Q: What does r²SCAN give for Al2Cu2Hf2NiRh (P-4m2)?
A: The principal EFG component Vzz at the Hf site is -3.32 ×10²¹ V/m², the EFG asymmetry parameter η at the Hf site is 0.99, the Hf quadrupolar coupling constant CQ (absolute value) is 270 MHz, the maximum hafnium nuclear quadrupole resonance (NQR) frequency is 51.8 MHz, the principal EFG component Vzz at the Rh site is 0.78 ×10²¹ V/m² and the EFG asymmetry parameter η at the Rh site is 0.00.

Task: estimate the r²SCAN+rVV10 result for Se6Ta2Zr (C2/m).
Answer: Zr 4d orbital occupancy per atom 2.8, Ta 5d orbital occupancy per atom 3.8, Se 4p orbital occupancy per atom 4.4 and normalized first moment of the occupied Se 4p projected density of states about EF -3.59 eV

Q: What does r²SCAN+rVV10 give for C6H8Cl2CuN4 (P-1)?
A: The electron effective mass at 2° from the a axis is 6.7 m0 and the effective mass of electrons (6° from the normal to the a–c plane) is 34 m0.

Task: estimate the r²SCAN result for N8Sc5Ti3 (R-3m) (remark: metallic, and in good metals electrons carry most of the heat).
Answer: electronic thermal conductivity at 300 K from the Wiedemann–Franz law (PBEsol) 55 W/(m·K), B/G 1.30, longitudinal speed of sound 10.2 km s⁻¹, transverse wave speed cT 6.29 km s⁻¹, average acoustic velocity 6.94 km s⁻¹, ΘD 942 K and theoretical minimum κL 2.6 W/(m·K)

Q: What does r²SCAN+rVV10 shifted to the HSE06 gap give for ordered SnSe0.5S1.5 (P-1)?
A: The calculated blueshift of the absorption onset from the bandgap is 0.61 eV, the E_onset (direct absorption, α = 10/μm) is 3.31 eV, the α at 589 nm (direct transitions only) is 0.74 per μm and the limiting efficiency of a 0.5-micrometre-thick solar cell based on the direct absorption spectrum is 14.8 %.

Q: What does r²SCAN+rVV10 give for Ba2Pd3Sb4Y (P-4m2)?
A: The unscreened free-electron (Drude) plasma energy is 2.75 eV, the lowest of the three principal unscreened plasma energies is 1.19 eV, the lowest-energy plasmon is 12.11 eV, the αs (opaque sample) is 56 %, the VLT (10 nm film) is 40 % and the hyperbolic bandwidth is 0.00 eV.

Task: estimate the r²SCAN result for TaNb12In3 (Pmmm).
Answer: ρλ along the worst axis 18.1 ×10⁻¹⁶ Ω m²

Task: estimate the r²SCAN result for InNi6Ti (P4/mmm).
Answer: μ0M 0.068 T and spin polarization at EF -71 %

Task: estimate the r²SCAN+U result for AgCl6MnSc (P-31c).
Answer: electron effective mass m* 2.80 m0

Q: What does r²SCAN give for Al2La3Si4 (C2/m)?
A: The shortest Si–Si distance is 2.39 angstrom, the nearest-neighbour bond length d(Al–Si) is 2.44 angstrom and the nearest-neighbour bond length d(La–Si) is 3.20 angstrom.

Task: estimate the r²SCAN result for AlIr2Mg (P4/mmm).
Answer: ρλ along the worst axis 10.4 ×10⁻¹⁶ Ω m²

Q: What does r²SCAN+U+rVV10 give for TlMgTiCl6 (Cc)?
A: The effective valence band density of states (300 K) is 4.7e+20 cm^-3, the valence-band separation Ev1 − Ev2 within the VBM spin channel is 0.00 eV and the ΔE to VB top of opposite spin is 0.96 eV.

Q: What does r²SCAN+rVV10 give for Eu8(CN)(CN2)3I9 (P3m1)?
A: The average volume per atom is 26.4 Å3/atom.
As measured, it has a volume of 27.12 Å³/atom (293 K, diffraction).

Task: estimate the HSE06 result for NaO3Pu (Pnma).
Answer: calculated bandgap energy 1.94 eV

Task: estimate the r²SCAN result for Ga3Mg8Sn2 (Cmmm).
Answer: formation energy per atom -0.14 eV atom⁻¹

Q: What does r²SCAN give for C3Si3Ta4Ti2 (C2/c)?
A: The ρλ along the worst axis is 17.1 ×10⁻¹⁶ Ω m².

Task: estimate the r²SCAN+rVV10 result for LaSb2Se6Tl3 (C2/m).
Answer: calculated direct band gap 1.04 eV and calculated band-gap energy (incl. SOC) 0.73 eV

Task: estimate the r²SCAN result for Bi2InO7Ta (Imma).
Answer: elastic constant C11 231 GPa, elastic constant C12 120 GPa, elastic constant C13 100 GPa, elastic constant C22 330 GPa, elastic constant C23 117 GPa and elastic constant C33 255 GPa

Task: estimate the HSE06 result for Na2SSe2Zr (C2/m).
Answer: calculated bandgap energy 2.18 eV

Task: estimate the r²SCAN result for Co4Cu (I4/m).
Answer: principal EFG component Vzz at the Co site 1.47 ×10²¹ V/m², EFG asymmetry parameter η at the Co site 0.19, Co quadrupolar coupling constant CQ (absolute value) 15.0 MHz, maximum cobalt nuclear quadrupole resonance (NQR) frequency 3.19 MHz, principal EFG component Vzz at the Cu site -0.95 ×10²¹ V/m² and EFG asymmetry parameter η at the Cu site 0.00

Task: estimate the HSE06 result for NaCeS2 (R-3m).
Answer: calculated direct band gap 2.93 eV

Task: estimate the r²SCAN+U result for Ni3O6Pt (P21/c).
Answer: magnetic moment 0.40 μB per atom

Q: What does r²SCAN give for Pd5PtSn2 (Pbam)?
A: The hyperbolic bandwidth is 0.00 eV and the mean interband ε″ (800–2500 nm) is 47.

Task: estimate the r²SCAN+U+rVV10 result for Br5CsMnSr (C2/c).
Answer: energy above the convex hull 91 meV per atom and volumetric mass density 3.60 g/cc